Ca2CoSi2O7 in P-421m / r²SCAN+U / maximum atomic magnetic moment μ_max 2.50 μ_B / magnetic polarization J 0.00 T / min(E_non-FM) − E_FM -3 meV per magnetic atom; vs experiment: ordered moment 3.1 μB (for Co, give or take 0.2, at 2 K, by neutron diffraction, on a single crystal)
Zn2Au2Ba in P4/nmm, no. 129 / r²SCAN+rVV10 / magnetization M 0.0 μB per atom
Ga4PtSm in Cmcm, no. 63 / r²SCAN (remark: 4f moments left out) / magnetization M 0.0 μB per atom
Ba24Sr11GaO36 in Pm, (100) surface / r²SCAN / surface formation energy 0.5 J m⁻²
VTiB4 in P6/mmm, no. 191 / r²SCAN / E_form -0.9 eV/atom
CrPb15Te16 in Im-3m, no. 229 / HSEsol / volume 33 Å³/atom
Ti2Si2O7 in C2/m, no. 12 / r²SCAN / bulk modulus 175 GPa
Hf5K4O12 in P-3m1, no. 164 / G0W0 from r²SCAN, before the exciton / calculated QP gap E_g (G₀W₀, no e–h interaction) 5.39 eV
Li4NCl in R-3m, no. 166 / HSE / calculated band gap E_g 2.8 eV
Nb3HfC4(01-18) in R-3m, no. 166 / RPBE / RPBE adsorption energy of N 0.13 eV
orthorhombic perovskite ScNdO3 / r²SCAN / volume 13 Å³/atom; vs experiment: volume 12.91 Å³/atom (diffraction)
ZnSiF6 in R-3 / r²SCAN+rVV10 / conduction-band density of states effective mass 0.57 mₑ / hole DOS mass 10.82 mₑ / electron effective mass in the lightest direction 0.54 mₑ / m*_e along the heaviest axis 0.59 mₑ / abs(E_c↑ − E_c↓) 0.00 eV / minimum energy spacing between the highest and second-highest valence bands near the band edge 0.06 eV
NbHf2C2 in C2/c, no. 15, isolated Ru solute atom / r²SCAN / E_sol(Ru) 1.44 eV / enthalpy of dissolution per Ru atom at saturation 2.73 eV / Ru-induced volume change per dopant atom -4.3 Å3
HgInAlS4 in I-4 / r²SCAN+rVV10 / shear modulus G 18 GPa / elastic modulus 46 GPa
Ti2ZrPb3O9 in Pmm2, no. 25, Ga_Zr / r²SCAN, against HSE06's band edges / acceptor ionization energy ΔE_A from the valence band edge 0.33 eV / deepest defect level measured from the nearest band edge 0.33 eV / defect emission peak energy 2.00 eV / classical carrier capture barrier ΔE_b 0.95 eV
SiSe(100) in P21/c, no. 14 / r²SCAN / ionization potential (IP) 4.9 eV
CrCuP2S6 in C2/c, no. 15 / r²SCAN+rVV10 / volume 19 Å³/atom; vs experiment: CrCuP2S6 (Pc): volume 19.53 Å³/atom (diffraction)
Al2CuMg in Cmcm, no. 63 / r²SCAN / shear modulus G 54 GPa / elastic modulus 135 GPa
ZnHf4N2 in Cmcm, no. 63 / r²SCAN+rVV10 / equilibrium crystal shape (ECS) elongation 1.09 / flatness of the Wulff polyhedron 1 / proportion of the equilibrium particle surface occupied by the dominant facet type 38 % / area-weighted mean surface energy from the Wulff construction 2.39 J m⁻² / nanoparticle formation energy (size 5 nm) -1.009 eV/atom / sphericity (Wulff construction) 0.93
WMgCa2O6 in P21/c, no. 14 / r²SCAN / bulk modulus 150 GPa
La6Rh3Pd in P21/m / r²SCAN+rVV10 / calculated density 7.27 g/cm3 / energy relative to competing phases 45 meV/atom / cohesive energy of the solid 5.37 eV/atom / density of states at the Fermi level 0.75 per eV per atom
Ti3Ge2 in P4/mbm, no. 127 / r²SCAN / E_form -0.7 eV/atom
NaAgGe in Pnma / r²SCAN / E_form 0.0 eV/atom
Ba4TiN4 in P-1 / r²SCAN / E_form -1.0 eV/atom